At the DFT-PBEsol level, ZrNi4In (F-43m) shows a formation energy per atom of -0.4 eV atom⁻¹. According to DFT-PBEsol, SnSi5Ge6 (C2) (biaxial ε_∥ = +2%, (010) plane) has an average volume per atom of 23 Å³ per atom. According to modified Tersoff (force field), diamond cubic Si (Fd-3m) has a polycrystalline transverse sound velocity of 5.444 km s⁻¹ and a θ_D from elastic constants of 660.1 K. Experiment gives it a transverse speed of sound of 5.35 km/s (298 K, isotropic average from elastic moduli) and a Debye temperature of 658 K (diamond). At the DFT-r2SCAN level, wurtz-stannite Li2CdSnS4 shows a calculated E_g of 2.5 eV. Experimentally, it has a band gap of 3.26 eV (powder, diffuse reflectance). At the DFT-PBEsol level, MoNbRu2 (P4/mmm) shows an average volume per atom of 15 Å³ per atom. According to DFT-PBE, Ag2Te (silver telluride) (F-43m) (at 0.5 gigapascals) has a calculated E_g of 0.0 eV. Experiment gives Ag2Te (P21/c) at ambient pressure a band gap of 0.06 eV (bulk). At the DFT-PBE level, ZrGeSi4N8 (Pm) (uniaxial [001] strain of +3%) shows a strain energy per atom of 6.159 meV per atom and a uniaxial normal stress (compression negative) of 5.683 GPa. According to DFT-PBE, LuF3 (P-3m1) has a mass density of 6.974 g/cc. When LuF3 (Pnma) is measured, the density is 8.33 g/cm³. According to r2SCAN+D3(BJ)+SOC, YSc2In2N5 (Imm2) (+1% biaxial strain in the (001) plane) has a calculated direct band gap of 1.477 eV. At the DFT-PBEsol level, FeCd13 (C2/m) (uniaxial [010] strain of -1.5%) shows a longest Cd bond length in the first coordination shell of 3.595 Å and a strain averaged over the two transverse directions of 0.602 %. According to PBE+U, Gd2CdO2Se2 (P42/nmc) has a net magnetic moment μ of 0.0 μB per atom. At the PBE+rVV10L level, rock-salt InN (Fm-3m) (started as Cmcm) shows an average DOS within approximately ±0.4 eV of the Fermi level of 0.037 states/eV per atom.